Computed values

compound, space group, system, theory, result, experiment
BiBa₂KO, "P2/m, monoclinic", "Cl_{O} defect, 1 in 6", HSE06, computed maximum gap around the Fermi energy 0.706 eV; computed energy gap between occupied and unoccupied states 0.000 eV, -
scheelite-type ScVO4, I41/a, "Pb substituting for V, 10% Pb", HSE06, computed maximum gap around the Fermi energy 3.507 eV; computed energy gap between occupied and unoccupied states 0.282 eV; cell spin magnetic moment 1 μ_B; highest spin moment of any atom 0.161 μ_B, "undoped ScVO4 (I41/amd): optical gap = 3.49 eV (77 K, lowest band of the luminescence excitation spectrum)"